At the r2SCAN+D4 level, AlPBr<sub>4</sub>Cl<sub>4</sub> (No. 216) shows a calculated energy gap of 2.1 eV. When CaTe (Fm-3m) is measured, the optical gap is 4.1 eV. According to HSE06, rocksalt CaTe has a calculated energy gap of 2.3 eV. At the r²SCAN level, SeIBr<sub>2</sub> (No. 44) shows a calculated energy gap of 0.0 eV. According to HSE06, HfAs<sub>2</sub>O<sub>7</sub> (No. 148) has a calculated energy gap of 6.2 eV. According to HSE06, Nb<sub>2</sub>S<sub>2</sub>IBr (No. 44) has a calculated energy gap of 0.9 eV. At the DD-RSH-CAM with spin-orbit coupling level, SrUO<sub>4</sub> (No. 166) shows a calculated energy gap of 4.4 eV. According to HSE06, KPt2S3 (R-3m) has a calculated energy gap of 2.1 eV. According to HSE06, BaMg<sub>2</sub>Bi<sub>2</sub> (No. 164) has a calculated energy gap of 1.1 eV. According to r2SCAN+rVV10, PbGaI<sub>5</sub> (No. 82) has a calculated energy gap of 2.0 eV. At the GGA-PBEsol level, PdCu<sub>4</sub>Al<sub>2</sub> (No. 166) shows a calculated energy gap of 0.0 eV. In experiments on InAs (wurtzite, P63mc), the band gap is 0.44 eV (nanostructure, 300 K, polarized photocurrent spectroscopy). At the HSE06+D3 level, wurtzite InAs (No. 186) shows a calculated energy gap of 0.6 eV. At the r2SCAN+rVV10 level, Ba2AuBO3 (P-3m1) shows a calculated energy gap of 2.5 eV. According to HSE06, Bi<sub>3</sub>Ir<sub>2</sub>I<sub>3</sub> (No. 155) has a calculated energy gap of 0.0 eV. According to HSE06, RbKS (No. 62) has a calculated energy gap of 3.4 eV. At the an optimally tuned hybrid with spin-orbit coupling level, K<sub>3</sub>Ba<sub>3</sub>AsP<sub>2</sub> (No. 189) shows a calculated energy gap of 1.4 eV. At the HSE06 level, CsBaSb (P63/mmc) shows a calculated energy gap of 1.0 eV. According to HSE06, Li<sub>3</sub>MnCuAs<sub>2</sub> (No. 62) has a calculated energy gap of 0.8 eV. According to r²SCAN, L21 Cu<sub>2</sub>ZnAl (No. 225) has a calculated energy gap of 0.0 eV. According to r²SCAN, CdSn<sub>2</sub>F<sub>6</sub> (No. 1) has a calculated energy gap of 3.0 eV. At the DD-RSH-CAM with spin-orbit coupling level, InSbO<sub>3</sub> (No. 160) shows a calculated energy gap of 5.4 eV. At the HSE06 level, LaV<sub>3</sub>O<sub>9</sub> (No. 11) shows a calculated energy gap of 4.2 eV. At the HSE06 level, Sr7Ge2Te2S7 (P3m1) shows a calculated energy gap of 1.1 eV. At the DD-RSH-CAM with spin-orbit coupling level, KICl<sub>2</sub> (No. 61) shows a calculated energy gap of 4.9 eV. Experiment gives NaNbO3 (Pbcm) a band gap of 3.26 eV. According to GW (G0W0@r2SCAN), N-phase NaNbO<sub>3</sub> (start: r²SCAN) has a calculated energy gap of 4.6 eV. At the HSE06 level, Ca(SCN)<sub>2</sub> (No. 15) shows a calculated energy gap of 4.6 eV. According to HSE06, SrMg<sub>5</sub>SbAs<sub>3</sub> (No. 156) has a calculated energy gap of 1.2 eV. At the HSE06 level, CuGe<sub>2</sub>ICl<sub>2</sub> (No. 164) shows a calculated energy gap of 0.1 eV. In the lab, SnWO4 (Pnna) shows a band gap of 1.7 eV (α, orthorhombic). At the DD-r2SCANH with spin-orbit coupling level, SnWO4 (Pnna) shows a calculated energy gap of 2.3 eV. According to HSE06, TlIF<sub>6</sub> (No. 148) has a calculated energy gap of 4.4 eV. At the G0W0 with spin-orbit coupling level, Cd<sub>5</sub>Te<sub>4</sub>Cl<sub>2</sub> (No. 115) shows a calculated energy gap of 1.7 eV. According to GGA-PBEsol, ThRhIn (P-62m) has a calculated energy gap of 0.0 eV. Experiment gives CdSe (F-43m) a band gap of 1.7 eV (zincblende, 300 K). At the HSE06 level, cubic CdSe (No. 216) shows a calculated energy gap of 1.5 eV.